Calculations on MnCu$_2$ (Pnma, #62) with SevenNet-0 (machine-learned potential) (remark: doubtful: it relaxed to a cell whose proportions differ from the given one's by over 8%) yield a cell volume per atom of 12.7 Å^3/atom. With PBE+D3, we obtain for Zn$_3$S$_2$Se (P3m1, #156) (at 6 GPa) a cell volume per atom of 19.3 Å^3/atom. With PET-OMat-S (machine-learned potential), we obtain for ScAgO$_2$ (P6$_3$/mmc, #194) a cell volume per atom of 14.2 Å^3/atom. Calculations on GaBAsSb (R3m, #160) (at 2.5 GPa) with DFT-LDA yield a cell volume per atom of 18.5 Å^3/atom. With DFT (PBE), we obtain for Tb$_4$Co$_4$Ge$_7$ (I4/mmm, #139) a cell volume per atom of 17.1 Å^3/atom. With DFT-LDA, we obtain for WTiO$_4$ (Cmmm, #65) (+3.6% uniaxial strain along [100]) a cell volume per atom of 10.7 Å^3/atom. Calculations on wurtzite ZnTe (P63mc) with PBE+D3(BJ) yield a cell volume per atom of 28.0 Å^3/atom. Experimentally, ZnTe (P63mc) has a volume of 27.59 Å³/atom (diffraction). With r2SCAN meta-GGA, we obtain for orthorhombic Ba$_2$LaCu$_3$O$_7$ (at 2.5 GPa) a cell volume per atom of 13.5 Å^3/atom. With DFT-LDA, we obtain for ordered Mg$_{0.5}$Zn$_{0.5}$O (P3m1, #156) (P3m1 order with 12% unlike pairs) a cell volume per atom of 11.6 Å^3/atom. Calculations on α-CdSO4 (Pmn21) (biaxially strained by +1% in the (100) plane) with DFT (PBE) yield a cell volume per atom of 13.2 Å^3/atom. As measured, unstrained CdSO4 (Pmn21) has a volume of 12.12 Å³/atom (diffraction). With DFT (PBEsol), we obtain for ScTaO$_4$ (Pc, #7) a cell volume per atom of 10.7 Å^3/atom. With r2SCAN meta-GGA, we obtain for triclinic BiNbO$_4$ a cell volume per atom of 13.7 Å^3/atom. In experiments on it, the volume is 13.55 Å³/atom (diffraction). With PET-OMat-S (machine-learned potential), we obtain for CaMn$_2$Se$_3$ (P$\bar{3}$m1, #164) (remark: not the ground state) a cell volume per atom of 22.3 Å^3/atom. With optB88-vdW, we obtain for SnHfS2Se2 (P3m1) a cell volume per atom of 24.9 Å^3/atom. Calculations on Rb2WBr6 (Fm-3m, No. 225) with DFT (PBE) yield a cell volume per atom of 34.3 Å^3/atom. When it is measured, the volume is 32.06 Å³/atom (diffraction). Calculations on HfC (P6$_3$mc, #186) with r2SCAN meta-GGA yield a cell volume per atom of 15.6 Å^3/atom. Calculations on ordered SrZr$_{0.5}$Hf$_{0.5}$O$_3$ (Fm$\bar{3}$m, #225) with r2SCAN meta-GGA yield a cell volume per atom of 14.1 Å^3/atom. Calculations on Mo$_5$Ni (Cmmm, #65) (at 7.5 GPa) with DFT (PBEsol) yield a cell volume per atom of 14.2 Å^3/atom. With DFT (PBEsol), we obtain for CuPt-ordered In$_{0.5}$Ga$_{0.5}$Sb a cell volume per atom of 31.6 Å^3/atom. With DFT-LDA, we obtain for 2H-AlP a cell volume per atom of 20.0 Å^3/atom. Calculations on Ba$_2$SrTi$_3$O$_9$ (Pm, #6) with rigid-ion Morse (force field) (remark: doubtful) yield a cell volume per atom of 12.6 Å^3/atom. Calculations on hexagonal Laves phase HfFe$_2$ with DFT (PBE) yield a cell volume per atom of 14.1 Å^3/atom. Calculations on ScTaS$_2$ (P$\bar{3}$m1, #164) with SevenNet-l3i5 (machine-learned potential) yield a cell volume per atom of 16.4 Å^3/atom. Calculations on WMn$_3$O$_8$ (C2/m, #12) with PET-OMat-S (machine-learned potential) yield a cell volume per atom of 11.2 Å^3/atom.